Simulation summary

compound & symmetry & system & theory & remark & maximum zone-center phonon frequency (no LO-TO splitting) [1/cm] & experiment \\
\hline
BaZnGa & P63/mmc & on the lattice of SrZnGa & GGA-PBEsol & without LO-TO splitting & 190 & - \\
InLiS2 & P-3m1, trigonal & - & GGA-PBEsol & without LO-TO splitting & 346 & InLiS2 (Pna21): highest zone-centre phonon = 400 cm⁻¹ (at room temperature, by infrared reflectivity, on a single crystal) \\
CdCs2GeS4 & I-4, tetragonal & - & MACE-MPA-0 (machine-learned potential) & without LO-TO splitting & 330 & - \\
NiAs-type NbS & - & - & LDA & without LO-TO splitting & 408 & - \\
GaB3P2Sb2 & Cmm2, orthorhombic & - & GGA-PBEsol & without LO-TO splitting & 634 & - \\
ordered In0.8Al0.2P0.2Sb0.8 & R3m, rhombohedral & - & GGA-PBEsol & without LO-TO splitting & 314 & - \\
PNO2F6 & Cmmm & at 2 GPa & r2SCAN+D3(BJ) & without LO-TO splitting & 2461 & - \\
PbInSb & P63mc, hexagonal & - & r²SCAN & without LO-TO splitting & 118 & - \\
alpha-GeTe & R3m & +1% uniaxial strain along [1-100] & MACE-MPA-0 (machine-learned potential) & without LO-TO splitting & 139 & unstrained GeTe (rhombohedral, R3m): highest zone-centre phonon = 140 cm⁻¹ (A1 mode, Raman) \\
tetragonal HfSrO3 & - & +2% (001) biaxial strain & GGA-PBEsol & without LO-TO splitting & 810 & - \\
YNaSeTe & I212121, orthorhombic & - & r²SCAN & without LO-TO splitting & 226 & - \\
β-V2O5 & - & -1.2% (001) biaxial strain & HSE06+D3(BJ) & without LO-TO splitting & 1164 & unstrained V2O5 (P21/m): highest zone-centre phonon = 1017 cm⁻¹ (powder, Raman spectroscopy) \\